First-principles data

According to DFT-PBEsol, Ni [Im-3m] has a volume of 10 Å³ per atom. Measurements on Ni (Fm-3m) find a volume of 10.94 Å³/atom (diffraction).
According to DFT-PBE, TiS2 [P42/nmc] (at 4 GPa) has a volume of 18 Å³ per atom. In the lab, TiS2 (C2/m) at ambient pressure shows a volume of 39.12 Å³/atom (diffraction).